DFT results

With MACE-MPA-0 (machine-learned potential), we obtain for TiTaPdAl3 (Amm2, orthorhombic) a Voigt–Reuss–Hill shear modulus of 60.60 GPa, an E_Hill of 161.2 GPa, a Poisson's ratio νH in the Hill approximation of 0.330, a longitudinal sound velocity vl (polycrystalline) of 5.708 km/s, a transverse sound velocity vt of the polycrystalline aggregate of 2.877 km/s and a Debye temperature from elastic wave velocities of 383.3 K.
With BLYP, we obtain for AlB2-type NbB2 (P6/mmm) (+3.6% shear strain between [11-20] and [0001]) (remark: without LO-TO splitting) a highest phonon wavenumber at q = 0 (without LO–TO splitting) of 735 cm-1.
With MACE-MPA-0 (machine-learned potential), we obtain for LaIrBiO6 (P312, trigonal) a lowest Γ-point phonon frequency excluding acoustic modes (imaginary reported as negative) of 47.47 cm-1.
Calculations on zinc blende gallium(III) nitride (F-43m, cubic) with LDA yield an average volume per atom of 11.5 Å³ per atom. In experiments on GaN (P63mc), the volume is 11.52 Å³/atom (diffraction).
Calculations on CsTlInNbTe4 (I222, orthorhombic) with AM05 yield a ΔHf of -0.41 eV/atom.
With PBEsol, we obtain for Sr2CN2F2 (P-3m1, trigonal) an average electron effective mass of 0.61 mₑ.
Calculations on Mn2CoGe (F-43m, cubic) (+4.5% shear deformation between [110] and [001]) with MACE-MPA-0 (machine-learned potential) (remark: without LO-TO splitting) yield a highest phonon wavenumber at q = 0 (without LO–TO splitting) of 260 cm-1.
Calculations on A15 V3Pt (Pm-3n) (+2.4% biaxial strain in the (001) plane, other dimensions held) with HSE06 yield a calculated E_gap of 0.00 eV. As measured, unstrained V3Pt (Pm-3n) has a band gap of 0 eV (a metal, no gap).
With r2SCAN, we obtain for BaCaW2O8 (I-4, tetragonal) a D_calc of 6.208 g/cm³, an average nearest-neighbor distance of 1.930 angstrom, a lattice constant a of 5.479 angstrom, a c of 11.99 angstrom, a mean nearest-neighbour (NN) distance of barium for a coordination number of 8 of 2.687 angstrom and a mean nearest-neighbour (NN) distance of calcium for a coordination number of 8 of 2.555 angstrom.
With TPSS, we obtain for TaNiGa (F-43m, cubic) ((001)-plane biaxial strain: -2%) a total energy per atom referenced to zero strain of 13.07 meV atom⁻¹ and an average in-plane stress (tensile positive) of -6.728 GPa.
Calculations on VMo2AlC2 (P63/mmc, hexagonal) with PBEsol yield an average volume per atom of 11.6 Å³ per atom.
Calculations on Al4BAs3Bi2 (R3m, rhombohedral) with PET-OMat-S (machine-learned potential) yield a ΔHf of 0.09 eV/atom.
Calculations on Ti8PbGe3 (Imm2, orthorhombic) (at p = 2.5 GPa) with r2SCAN yield a lowest Γ-point phonon frequency excluding acoustic modes (imaginary reported as negative) of 97.08 cm-1.
With rVV10, we obtain for Sn4SiS4Se6 (P3m1, trigonal) a Voigt–Reuss–Hill shear modulus of 18.06 GPa, an E_Hill of 46.35 GPa, an elastic stiffness c11 of 100.7 GPa, an elastic stiffness c12 of 35.27 GPa and an elastic stiffness c13 of 17.63 GPa.
Calculations on In4BAs4Sb (R3m, rhombohedral) with PBEsol yield a lowest Γ-point phonon frequency excluding acoustic modes (imaginary reported as negative) of 26.37 cm-1.
Calculations on D022 TaPt3 (I4/mmm, tetragonal) with EAM (force field) yield a lowest Γ-point phonon frequency excluding acoustic modes (imaginary reported as negative) of 81.51 cm-1.
Calculations on CsZnAs (P-6m2) with HSE06 yield a calculated direct gap Eg,dir of 1.083 eV.
Calculations on 4H-ZnS (P63mc) (-2% uniaxial strain along [11-20]) with PBEsol (remark: without LO-TO splitting) yield a highest phonon wavenumber at q = 0 (without LO–TO splitting) of 340 cm-1. Experimentally, unstrained ZnS (F-43m) has a highest zone-centre phonon of 276.9 cm⁻¹ (inelastic neutron scattering at room temperature).
With HISS, we obtain for MoTiAl2 (P4/mmm) an electronic density of states near the Fermi level (within about 0.2 eV) of 0.447 states/eV per atom and an avg. Fermi velocity vF of 4.842 10⁵ m/s.
With vdW-DF3-opt1, we obtain for T′-La2CuO4 (I4/mmm) (-2% biaxial strain in the (001) plane) an electronic density of states near the Fermi level (within about 0.2 eV) of 0.104 states/eV per atom, a total energy per atom referenced to zero strain of 12.60 meV atom⁻¹ and an average in-plane stress (tensile positive) of -6.992 GPa.
Calculations on Cu2HgCl2Br2 (C2, monoclinic) with GFN1-xTB (tight binding) yield a calculated direct gap Eg,dir of 2.099 eV.
Calculations on CsAgSe (P63/mmc, hexagonal) with PBEsol yield a Voigt–Reuss–Hill shear modulus of 17.18 GPa, an E_Hill of 43.70 GPa, an elastic stiffness c11 of 73.59 GPa, an elastic stiffness c12 of 34.39 GPa and an elastic stiffness c13 of 13.41 GPa.
Calculations on Ge3SSe2 (C2/c, monoclinic) with PBEsol yield a lowest Γ-point phonon frequency excluding acoustic modes (imaginary reported as negative) of -89.04 cm-1.
Calculations on VSiSb (P4/nmm, tetragonal) with PBEsol yield an electronic density of states near the Fermi level (within about 0.2 eV) of 0.251 states/eV per atom, a Voigt–Reuss–Hill shear modulus of 115.4 GPa, an E_Hill of 272.3 GPa, an elastic stiffness c11 of 273.6 GPa, an elastic stiffness c12 of 95.61 GPa and an elastic stiffness c13 of 69.31 GPa.